compound  symmetry  case  method  result  measured
yuanjiangite (AuSn)  -  at 6 GPa  PBEsol  mean atomic volume 21 A^3/atom  AuSn (P63/mmc) at ambient pressure: volume 22.35 Å³/atom (diffraction)
α-tin  Fd-3m  +2% uniaxial strain along [111]  GFN1-xTB (tight binding)  total energy per atom referenced to zero strain 3.306 meV atom⁻¹; σ (uniaxial, tension positive) 1.452 GPa  -
half-Heusler TiNiGe  F-43m  -  PBE  mean atomic volume 15 A^3/atom  -
cubic yttrium hexaboride  Pm-3m  at 5 GPa  PBEsol  N(E) within ~0.2 eV of EF 0.118 states/eV per atom  -